Simulation summary

At the MACE-MPA-0 (machine-learned potential) level, tetragonal CuFeGa<sub>2</sub>Ir<sub>2</sub>Ti<sub>2</sub> (space group P-4m2, No. 115) shows a lowest optical phonon at the zone centre (negative if imaginary) of 70.85 cm⁻¹.
According to DFT-PBEsol, trigonal Al<sub>2</sub>Ga<sub>2</sub>N<sub>3</sub>P (space group P3m1, No. 156) (remark: without LO-TO splitting) has a highest zone-center phonon frequency of 702 cm⁻¹.
At the SCAN level, tetragonal CaGeN (space group P4/nmm, No. 129) (+2% uniaxial strain along [001]) shows a computed band gap of 0.00 eV.
At the DFT-r2SCAN level, rhombohedral Br<sub>3</sub>CsPb (space group R-3c, No. 167) (+3% biaxial strain in the (0001) plane, other dimensions held) shows an energy relative to the unstrained cell of 10.95 meV/atom and a mean in-plane stress, positive in tension of 1.321 GPa.
At the HISS level, O<sub>2</sub>Ti(B) shows a computed smallest direct gap of 5.369 eV. In experiments on TiO2 (anatase, I41/amd), the smallest direct gap is 3.98 eV (experiment quoted from earlier work).
At the r2SCAN+rVV10 level, Ti3Ag2NiGaAl2 (space group Amm2) shows a volume of 15.4 Å³ per atom.
At the DFT-r2SCAN level, MgRhZn (space group Amm2) (+2% biaxial strain in the (100) plane) shows a lattice constant a of 4.208 Å, a lattice constant b of 3.156 Å, a lattice constant c of 13.51 Å, a density of 7.127 g/cm³, a mean distance to the nearest neighbour of 2.669 Å and a shortest distance from Zn to its first shell of neighbours of 2.655 Å.
According to MACE-MPA-0 (machine-learned potential), CsRbO2 (space group C2221) has a transverse speed of sound in a polycrystal of 1.275 km/s and an elastic Debye temperature of 143.7 K.
According to SG4, monoclinic ordered BeZnTe<sub>0.5</sub>S<sub>1.5</sub> (space group Pm, No. 6) has a highest zone-centre vibration of the computed cell of 579.8 cm⁻¹ and an energy of mixing from BeZnTe2 and BeZnS2 in the Pmn21 structure of 45.74 meV/atom.
At the DFT-r2SCAN level, tetragonal AgRbS (space group P4/nmm, No. 129) shows a computed band gap of 1.11 eV.
According to DFT-HSE06, Ti4RhCu3 (space group P4mm) has a computed band gap of 0.00 eV.
At the M05 level, triclinic CuNbO<sub>6</sub>V (space group P1, No. 1) shows a computed band gap of 4.03 eV.
At the DFT-PBEsol level, hexagonal CuGdO<sub>2</sub> (space group P6<sub>3</sub>/mmc, No. 194) (-2% biaxial strain in the (0001) plane) shows a lattice constant a of 3.518 Å, a lattice constant c of 11.41 Å, a density of 6.865 g/cm³, a mean distance to the nearest neighbour of 1.920 Å, a shortest distance from O to its first shell of neighbours of 1.797 Å and a longest distance from O to its first shell of neighbours of 1.797 Å.
According to DFT (LDA), MgTi5 (space group P-6m2) has a density of states within about 0.2 eV of the Fermi level of 1.084 states/eV per atom.
According to QSGW, TaO2H (space group R3m) has a computed band gap of 5.50 eV.
According to DFT-r2SCAN, Hg2Ge2Bi3As (space group C2) (remark: without LO-TO splitting) has a highest zone-center phonon frequency of 221 cm⁻¹.